First-principles data

1. SrAl2S2Se2 [Cccm]: PBEsol formation energy per atom -1.4 eV atom⁻¹
2. Zn2Be3SeTe4 [R3m, rhombohedral]: PBEsol lowest zone-centre optic mode frequency (negative when imaginary) 37.19 1/cm
3. ScGa2AlN4 [Cmmm], +3% biaxial strain in the (010) plane: GW (G0W0@r2SCAN) calculated band gap Eg 1.4 eV
4. BiCaBaF [P4/nmm, tetragonal]: HSE06 (remark: without LO-TO splitting) highest-frequency Γ mode without LO–TO splitting 221 1/cm
5. rock-salt AlN: PBEsol+D3(BJ) (remark: doubtful: it includes the strain energy of another functional's geometry) ΔE relative to the WZ phase 49.84 meV/atom
6. ordered Sn0.25Ge0.75S2 [P1, triclinic]: PBEsol+D3(BJ) alloy formation enthalpy from the Pna21 parent compounds SnS2 and GeS2 -0.719 meV/atom
7. InNaS2 [I-42d, tetragonal]: evGW0@r2SCAN calculated minimum direct band gap 3.817 eV
8. Pt3VY2 [R-3m, rhombohedral]: PET-OMat-S (machine-learned potential) G_Hill 68.86 GPa, VRH Young's modulus 178.4 GPa, C11 270.0 GPa, C12 93.07 GPa, C13 82.27 GPa, C33 253.3 GPa
9. Bi3Sc6TeSe2 [C2/m, monoclinic]: HSE06 lowest zone-centre optic mode frequency (negative when imaginary) 53.91 1/cm
10. SiCl3 [R-3]: HSE06+D3 lowest zone-centre optic mode frequency (negative when imaginary) 26.11 1/cm
11. CuAu-type InCuS2, biaxial ε∥ = -0.5%, (001) plane: PET-MAD-S 1.6+D3(BJ) (machine-learned potential) energy difference ΔE with respect to the unstrained lattice 0.225 meV/atom, average in-plane normal stress (+ tensile, − compressive) -0.346 GPa
12. CaYSe2 [P4/mmm]: SCAN+rVV10 DOS near EF (about ±0.2 eV) 0.304 states/eV per atom, mean carrier speed at the Fermi energy 7.826 10⁵ m/s
13. NbTaAg6S8 [P-4m2, tetragonal]: r²SCAN cell volume per atom 28 A^3/atom
14. NbMg2N3 [Cmcm, orthorhombic]: PBEsol static relative permittivity 67
15. La3N2S [P-3m1, trigonal]: r²SCAN cell length a 3.832 Å, c 9.791 Å, mass density 6.357 g cm⁻³, mean nearest-neighbor separation 2.667 Å
16. WHf2C3 [P-3m1, trigonal]: OFR2 DOS near EF (about ±0.2 eV) 0.231 states/eV per atom
17. Zn2Pt2Ba [I4/mmm, tetragonal], 3 GPa: MACE-MPA-0 (machine-learned potential) cell volume per atom 21 A^3/atom
18. SrBa2SO6 [Fm-3m, cubic]: r²SCAN (remark: doubtful: it includes the strain energy of another functional's geometry) formation energy per atom -2.4 eV atom⁻¹
19. HfSi [Cmcm, orthorhombic]: r²SCAN transverse wave speed cT in a polycrystalline solid 3.136 km s⁻¹, elastic-constant Debye temperature TD 404.2 K
20. CdPb6Te7 [I4/mmm, tetragonal]: HSE06 formation energy per atom -0.4 eV atom⁻¹
21. ordered Sn0.5Ge0.25Si0.25 [I2_12_12_1, orthorhombic]: r²SCAN calculated band gap Eg 0.0 eV
22. Cd3ZnSTe3 [R3m]: PBEsol bulk modulus B0 46 GPa
23. LaAgMgCa [Imm2, orthorhombic]: AM05 cell volume per atom 27 A^3/atom
24. Fe2CoPtNi2 [P4mm], -1.6% biaxial strain in the (110) plane: HSE06 (remark: doubtful: it relaxed to a cell whose proportions differ from the given one's by over 8%) DOS near EF (about ±0.2 eV) 0.312 states/eV per atom, electron spin polarization in an energy window around EF -30.97 %, max. atomic spin moment ms 3.448 Bohr magnetons, average in-plane normal stress (+ tensile, − compressive) -0.078 GPa
25. AlGaB2N4 [Amm2, orthorhombic]: PET-OMat-S (machine-learned potential) G_Hill 170.4 GPa, VRH Young's modulus 415.9 GPa, Poisson's ratio (Hill) 0.220, empirically estimated Vickers hardness 25.74 GPa, longitudinal sound speed in the polycrystalline material 10.49 km s⁻¹, transverse wave speed cT in a polycrystalline solid 6.285 km s⁻¹
26. Cu2CrAlO4 [C2/m]: mBEEF max. atomic spin moment ms 2.851 Bohr magnetons
27. Al3GaO4 [P1], +1.2% uniaxial strain along [001]: r²SCAN distance from Ga to its farthest first-shell neighbor 1.945 Å, average transverse strain -0.393 %
28. ZnCdSSe [Pmm2, orthorhombic], biaxial ε∥ = +1.2%, (001) plane: PBE0 calculated band gap Eg 2.7 eV [experiment: Cd0.5Zn0.5S0.5Se0.5 (wurtzite, P63mc): band gap 2.43 eV (film, 300 K, optical transmission)]
29. WZrS4 [P2/m, monoclinic]: optB88-vdW formation energy per atom -1.3 eV atom⁻¹
30. Hg5S4Se [I4/mmm]: HSE06 formation energy per atom 0.0 eV atom⁻¹
31. SnAg2CaSe4 [I-4, tetragonal]: PBEsol mass density 5.010 g cm⁻³, mean nearest-neighbor separation 2.607 Å, cell length a 6.025 Å, c 12.61 Å, Ca-site bond length averaged over the 4 nearest neighbours 2.816 Å
32. W2IrNi [P4/mmm]: HSE06 formation energy per atom -0.1 eV atom⁻¹